compound; space group; functional; K_0 [GPa]; measured
rock-salt baria; Fm-3m, no. 225; PBEsol, Reuss's bound at 300 K, on the crystal relaxed again in that; 73; bulk modulus 68.5 GPa
RuB2-type osmium diboride; -; DFT-PBEsol; 330; bulk modulus 365 GPa (X-ray diffraction under pressure)
Cr3Si-type trimolybdenum silicide; -; AM05; 272; -
CaZn2; Imma, no. 74; OFR2; 53; -
rock-salt potassium fluoride; -; DFT (LDA); 44; bulk modulus 30.5 GPa (NaCl structure, 298 K, adiabatic)
RbTiO(PO4); Pna21; PBE+D3; 83; -
ZnWO4; P2/c; optB86b-vdW; 152; bulk modulus 145 GPa (wolframite)
cubic boron nitride; -; HSEsol; 413; bulk modulus 369 GPa (cubic)
rutile nickelous fluoride; -; r²SCAN+D4; 129; bulk modulus 119 GPa
coulsonite (FeV2O4); -; vdW-DF-cx; 193; -
ScAlO3 perovskite; Pnma; r²SCAN+D4; 233; bulk modulus 218 GPa (orthorhombic perovskite, 298 K)
barium zinc fluoride (BaZnF4); Cmc21, no. 36; AM05, Reuss's bound, as under hydrostatic pressure; 55; -
half-Heusler GdPdBi; -; r²SCAN+D4; 87; -
rock-salt hafnium(IV) carbide; -; B3LYP; 235; bulk modulus 242 GPa (B1 NaCl, 298 K)
PbAlO(BO3); Pnma, no. 62; MS2, Reuss's bound, as under hydrostatic pressure; 75; -
wurtzite GaN; P63mc; HSE06+D3; 209; bulk modulus 188 GPa (hexagonal)
MgO; Fm-3m; vdW-DF-cx; 153; bulk modulus 164 GPa
Y-124 (Y-124); -; revPBE+D3; 110; bulk modulus 118 GPa (powder, neutron diffraction)
zirconium orthogermanate (ZrGeO4); I41/a, no. 88; MS2; 228; bulk modulus 238 GPa (high-pressure angle-dispersive powder X-ray diffraction)
orthorhombic bismuth sulphide; -; HSE06+D3; 45; bulk modulus 36.6 GPa
hcp Zn; P63/mmc; DFT-PBE; 66; bulk modulus 69.6 GPa (polycrystal, 293 K)
smithsonite (zinc(II) carbonate); R-3c, no. 167; MS2; 133; bulk modulus 124 GPa (compression equation of state)
NdPO4; P21/c; LAK; 127; bulk modulus 127 GPa (polycrystal)
wolframite indium orthotantalate; P2/c, no. 13; HSEsol; 202; bulk modulus 179 GPa (powder, X-ray diffraction under pressure)